Calculated properties

| Formula | Symmetry | Method | Result | lab value |
|---|---|---|---|---|
| Sr2CaPaO6 | P21/c, monoclinic | HSE06 | magnitude of the largest O magnetic moment within atomic spheres 0.28 Bohr magnetons | - |
| Ni(SO4)2 | R3 | HSE06 | magnitude of the largest Ni magnetic moment within atomic spheres 1.81 Bohr magnetons; magnitude of the largest O magnetic moment within atomic spheres 0.46 Bohr magnetons | - |
| CeAc2UN4 | P2/m | HSE06 | magnitude of the largest U magnetic moment within atomic spheres 0.91 Bohr magnetons; magnitude of the largest Ce magnetic moment within atomic spheres 0.86 Bohr magnetons | - |
| Au(AsF6)2 | P-1 | HSE06 | magnitude of the largest Au magnetic moment within atomic spheres 0.64 Bohr magnetons | - |
| RbTlMnBr4 | P21/m, monoclinic | HSE06 | magnitude of the largest Mn magnetic moment within atomic spheres 4.39 Bohr magnetons | - |
| Ca2MnO4 | I41/acd, tetragonal | HSE06 | magnitude of the largest Mn magnetic moment within atomic spheres 2.53 Bohr magnetons | ordered moment 2.6 μB (for Mn, 1.5 K, neutron powder diffraction) |
| Ce2Br2Cl3 | C2/m | HSE06 | magnitude of the largest Ce magnetic moment within atomic spheres 1.28 Bohr magnetons | - |
| CrF2 | P21/c, monoclinic | HSE06 | magnitude of the largest Cr magnetic moment within atomic spheres 3.13 Bohr magnetons | ordered moment 4 μB (distorted rutile, for Cr) |
| KAgNi2F6 | P4/mmm | HSE06 | magnitude of the largest Ni magnetic moment within atomic spheres 1.74 Bohr magnetons | - |
| Na6InCl8 | Fm-3m | HSE06 | magnitude of the largest In magnetic moment within atomic spheres 0.34 Bohr magnetons | - |
| RbBaVF6 | P3m1, trigonal | HSE06 | magnitude of the largest V magnetic moment within atomic spheres 1.54 Bohr magnetons | - |
| Pd2ScF8 | C2/m, monoclinic | HSE06 | magnitude of the largest Pd magnetic moment within atomic spheres 0.31 Bohr magnetons | - |
| Li2TcO4 | I-42d, tetragonal | HSE06 | magnitude of the largest Tc magnetic moment within atomic spheres 0.43 Bohr magnetons | - |
| CoV5(PO4)6 | P1, triclinic | HSE06 | magnitude of the largest Co magnetic moment within atomic spheres 2.61 Bohr magnetons; magnitude of the largest V magnetic moment within atomic spheres 2.18 Bohr magnetons | - |
| Li6CrO5Br | I-4m2, tetragonal | HSE06 | magnitude of the largest Cr magnetic moment within atomic spheres 0.79 Bohr magnetons | - |
| Fe3O2(O2)3 | R-3m, rhombohedral | HSE06 | magnitude of the largest Fe magnetic moment within atomic spheres 3.90 Bohr magnetons; magnitude of the largest O magnetic moment within atomic spheres 0.29 Bohr magnetons | - |
| K4CePa3N8 | R-3m | HSE06 | magnitude of the largest N magnetic moment within atomic spheres 0.14 Bohr magnetons; magnitude of the largest Ce magnetic moment within atomic spheres 0.13 Bohr magnetons | - |
| 2H-BaCoO3 | P63/mmc | HSE06 | magnitude of the largest Co magnetic moment within atomic spheres 0.99 Bohr magnetons | ordered moment 0.53 μB (for Co, by neutron diffraction, on a powder) |
| AcCoPH | P4/nmm, tetragonal | HSE06 | magnitude of the largest Co magnetic moment within atomic spheres 1.27 Bohr magnetons | - |
| CoMnFe(PO4)3 | Pm | HSE06 | magnitude of the largest Fe magnetic moment within atomic spheres 4.02 Bohr magnetons; magnitude of the largest Mn magnetic moment within atomic spheres 3.29 Bohr magnetons; magnitude of the largest Co magnetic moment within atomic spheres 3.06 Bohr magnetons; magnitude of the largest O magnetic moment within atomic spheres 0.15 Bohr magnetons | - |
| RbCuMnBr6 | C2, monoclinic | HSE06 | magnitude of the largest Mn magnetic moment within atomic spheres 4.00 Bohr magnetons; magnitude of the largest Cu magnetic moment within atomic spheres 0.57 Bohr magnetons | - |
| Tl2AuCl4 | P4/mmm | HSE06 | magnitude of the largest Au magnetic moment within atomic spheres 0.44 Bohr magnetons; magnitude of the largest Cl magnetic moment within atomic spheres 0.11 Bohr magnetons | - |
| CaCu3Ga2Sb2O12 | Pn-3 | HSE06 | magnitude of the largest Cu magnetic moment within atomic spheres 0.75 Bohr magnetons | - |
| TlMn2OsO8 | Cmmm, orthorhombic | HSE06 | magnitude of the largest Mn magnetic moment within atomic spheres 3.11 Bohr magnetons; magnitude of the largest Os magnetic moment within atomic spheres 0.72 Bohr magnetons; magnitude of the largest O magnetic moment within atomic spheres 0.13 Bohr magnetons | - |
| Rb2CoI4 | P21/m, monoclinic | HSE06 | magnitude of the largest Co magnetic moment within atomic spheres 2.60 Bohr magnetons | - |
| RbMnPuBr6 | P-31c, trigonal | HSE06 | magnitude of the largest Pu magnetic moment within atomic spheres 4.79 Bohr magnetons; magnitude of the largest Mn magnetic moment within atomic spheres 4.57 Bohr magnetons | - |
| V6F13 | P-1 | HSE06 | magnitude of the largest V magnetic moment within atomic spheres 2.28 Bohr magnetons | - |
| FeSCl7 | P21/c, monoclinic | HSE06 | magnitude of the largest Fe magnetic moment within atomic spheres 3.93 Bohr magnetons; magnitude of the largest Cl magnetic moment within atomic spheres 0.15 Bohr magnetons | - |
| YbAgSe2 | P212121, orthorhombic | HSE06 | magnitude of the largest Yb magnetic moment within atomic spheres 0.94 Bohr magnetons | - |
| Ca2MnPtO6 | C2/m, monoclinic | HSE06 | magnitude of the largest Mn magnetic moment within atomic spheres 2.66 Bohr magnetons | - |
| Li4NiNbO6 | C2 | HSE06 | magnitude of the largest Ni magnetic moment within atomic spheres 0.89 Bohr magnetons | - |
| Li2CaIrCl8 | P-1 | HSE06 | magnitude of the largest Ir magnetic moment within atomic spheres 0.56 Bohr magnetons | - |